Calculations on D019 Fe3Sn in P63/mmc (+1.8% shear strain between [11-20] and [0001]) with DFT (LDA) yield a near-Fermi-level density of states (DOS, window half-width ≈ 0.2 eV) of 0.641 states/eV per atom, a spin polarization ratio near the Fermi energy of -19.10 % and a maximum local spin moment of 2.532 μ_B. As measured, unstrained Fe3Sn (D0_19, P63/mmc) has an ordered moment of 2.27 μB (for Fe, 77 K).
With B3LYP, we obtain for Na3Cu2AuC6 in C2/m a θD from elastic constants of 305.6 K.
With PET-OMat-S (machine-learned potential), we obtain for MgAl2Se4 in I-42m a lowest optical-branch frequency at the BZ center (negative for an imaginary mode) of 88.81 cm^-1, a directionally averaged lattice thermal conductivity κL at 300 K of 10.04 W/(m K), a lattice contribution to the thermal conductivity normal to the c axis at 300 K of 11.95 W/(m K), a c-axis lattice thermal conductivity at 300 K of 6.212 W/(m K) and a lattice thermal conductivity (κxx + κyy + κzz)/3 at 300 K with one isotope per element of 10.52 W/(m K).
With PET-OMat-S+D3(BJ) (machine-learned potential), we obtain for Al3GaInN5 in Imm2 a lowest optical-branch frequency at the BZ center (negative for an imaginary mode) of -159.3 cm^-1.
With LDA+U, we obtain for Ba2SrMn2O8 in R-3m a net magnetization of 0.3 μB per atom.
With EAM (force field), we obtain for Pt3Pd in I4/mmm (remark: without LO-TO splitting) a maximum zone-center phonon frequency (no LO-TO splitting) of 184 cm^-1.
Calculations on Na2Li2BaP2 in R-3m with PET-MAD-S 1.6 (machine-learned potential) (remark: without LO-TO splitting) yield a maximum zone-center phonon frequency (no LO-TO splitting) of 346 cm^-1.
Calculations on CaZnSi2 in R-3m (lattice parameters set to CaZnGa2 values) with DFT-r2SCAN yield an average nearest-neighbour interatomic distance of 2.686 angstrom and an average Si-site bond length (3 nearest neighbors) of 2.516 angstrom.
Calculations on CsRbZnS in F-43m with DFT-PBEsol yield a lowest optical-branch frequency at the BZ center (negative for an imaginary mode) of 56.39 cm^-1, an average electronic part of the relative permittivity of 6.594, a directionally averaged long-wavelength refractive index of 2.568 and a double refraction (ne − no) of 0.000.
Calculations on Ta3S2 in I4/mmm with vdW-DF2 yield a near-Fermi-level density of states (DOS, window half-width ≈ 0.4 eV) of 0.573 states/eV per atom.
Calculations on Y2Pd2O5 in P4_2/m with SCAN+rVV10 yield a CBM effective mass of 1.50 mₑ.
Calculations on CdIn2O4 in P-42m with DFT-r2SCAN yield a lowest optical-branch frequency at the BZ center (negative for an imaginary mode) of 73.12 cm^-1.
With AM05, we obtain for V in Im-3m (+1.5% [111] uniaxial strain) a theoretical energy gap of 0.0 eV. Measurements on unstrained V (Im-3m) find a band gap of 0 eV (a metal, no gap).
With MS1, we obtain for Zn3PtSn8 in Pm-3m (remark: doubtful) a near-Fermi-level density of states (DOS, window half-width ≈ 0.4 eV) of 0.486 states/eV per atom.
With DFT-HSE06, we obtain for Li4Se3S in P3m1 a cell length a of 4.134 angstrom, a lattice parameter c of 10.04 angstrom, a calculated density of 3.315 g/cm3, an average nearest-neighbour interatomic distance of 2.514 angstrom, a minimum first-shell distance around Li of 2.586 angstrom and a distance from Li to its farthest first-shell neighbor of 2.737 angstrom.
With rVV10, we obtain for As4Te3 in R-3m (at a pressure of 1.5 GPa) a lowest optical-branch frequency at the BZ center (negative for an imaginary mode) of 39.32 cm^-1.
With DFT-PBEsol, we obtain for CsLi2P in R-3m (remark: without LO-TO splitting) a maximum zone-center phonon frequency (no LO-TO splitting) of 457 cm^-1.
With r2SCAN+D3(BJ), we obtain for Sr2AgAuAsPO8 in Amm2 a formation energy of -2.0 eV atom⁻¹.
Calculations on CaMnRhAs2 in F222 with SG4 yield a volume of 17 Å^3/atom.
Calculations on SnGe7Pb4 in P3m1 with DFT-r2SCAN yield a calculated density of 6.775 g/cm3, an average nearest-neighbour interatomic distance of 2.624 angstrom, a cell length a of 4.341 angstrom, a lattice parameter c of 21.87 angstrom and an average Pb-site bond length (4 nearest neighbors) of 2.746 angstrom.
Calculations on MgPtIn in F-43m with PET-OMAD-S (machine-learned potential) yield a volume of 21 Å^3/atom.
Calculations on Ti2GeSi2 in Immm with DFT (LDA) yield a theoretical energy gap of 0.0 eV.
Calculations on GaSb3N3As in P3m1 with DFT-r2SCAN yield a formation energy of 0.3 eV atom⁻¹.
Calculations on H4SnNCl3 in R3 with DFT-HSE06 yield a volume of 21 Å^3/atom.